r2SCAN predicts that orthorhombic ordered Ba$_{0.5}$Ca$_{0.5}$PtSn$_{2}$ (Amm2) has an interband ε2 (3 eV) of 13 and an interband ε2 (5 eV) of 6.8.
r²SCAN+rVV10 gives orthorhombic C$_{2}$H$_{8}$N$_{6}$O$_{2}$ (Pna2$_{1}$) a volume of 8 Å³ per atom. Experiment gives C2H8N6O2 (Pna21) a volume of 8.52 Å³/atom (153 K, diffraction).